PBE+D3(BJ) gives In<sub>3</sub>P<sub>2</sub>As [P3m1, trigonal] a bulk modulus of 61 GPa.
PET-OMat-S (machine-learned potential) predicts that Ir3Ni2Si10 [I4/mmm] has a bulk modulus of 164 GPa.
PET-OMat-S (machine-learned potential) gives CsCl-type YAu a bulk modulus of 82 GPa.
PBE predicts that lanthanum yttrium nitride (LaY<sub>4</sub>N<sub>5</sub>) [R-3m, rhombohedral] has a bulk modulus of 150 GPa.
BLYP predicts that magnesium zinc oxide (MgZnO<sub>2</sub>) [P3m1, trigonal] has a bulk modulus of 115 GPa.
RPBE predicts that YInN2 [P4/mmm] has a bulk modulus of 141 GPa.
MEAM (force field) gives hcp Ni a bulk modulus of 187 GPa. When Ni (Fm-3m) is measured, the bulk modulus is 186 GPa (isothermal).
PBE predicts that Ge<sub>2</sub>SSe [R-3m, rhombohedral] has a bulk modulus of 61 GPa.
PET-MAD-S 1.6 (machine-learned potential) predicts that titanium vanadium tantalum carbide (Ti<sub>2</sub>VTa<sub>2</sub>C<sub>5</sub>) [R-3m, rhombohedral] has a bulk modulus of 237 GPa.
r2SCAN predicts that intermetallic NbTaAl<sub>6</sub> [Cmmm, orthorhombic] has a bulk modulus of 141 GPa.
rigid-ion Morse (force field) predicts that ZrGeSi2O8 [C2] has a bulk modulus of 3 GPa.
LDA gives TiSiC2 [P3m1] a bulk modulus of 185 GPa.
PBEsol predicts that ScGaN2 [P4/mmm] has a bulk modulus of 208 GPa.
SevenNet-l3i5 (machine-learned potential) gives Cu8Sb3As [P4mm] a bulk modulus of 90 GPa.
PET-OMat-S (machine-learned potential) predicts that tungsten hafnium silicide (W<sub>3</sub>Hf<sub>2</sub>Si<sub>10</sub>) [C2/m, monoclinic] has a bulk modulus of 172 GPa.
PBE predicts that cubic SnTe has a bulk modulus of 43 GPa. Experiment gives it a bulk modulus of 37.8 GPa (isotropic average of measured elastic constants).